Cl4 I1 Rb5 [C2/m] by PBEsol => V/N 37 Å^3/atom
Al1 Co1 Ti1 V1 [F4̄3m] by r2SCAN => V/N 14 Å^3/atom
ZnTe [P6422] by r2SCAN => V/N 26 Å^3/atom [experiment: ZnTe (F-43m): volume 28.22 Å³/atom (diffraction)]
Mo4 S10 Ta1 [Cm] by r2SCAN+D3(BJ) => V/N 18 Å^3/atom
Pt1 Se2 Te2 Zr1 [Cm] by r2SCAN+D3(BJ) => V/N 26 Å^3/atom
YSc2InC [P4/mmm] by HSEsol => V/N 20 Å^3/atom
Cu3 S3 Se1 V1 [R3m] by AM05 => V/N 20 Å^3/atom
Br4 Nb1 O1 Tl1 [C2] by rVV10 => V/N 28 Å^3/atom
D024 ZrPd3 [P63/mmc] by EAM (force field) => V/N 17 Å^3/atom [experiment: volume 15.74 Å³/atom (diffraction)]
Ag1 Ni5 Rh3 [Fmm2] by PBEsol => V/N 12 Å^3/atom
B1 Ba2 Ge2 Ir2 [C2/m] by r2SCAN => V/N 23 Å^3/atom
Ca1 H1 P1 Zn1 [Cmc2₁] by r2SCAN => V/N 17 Å^3/atom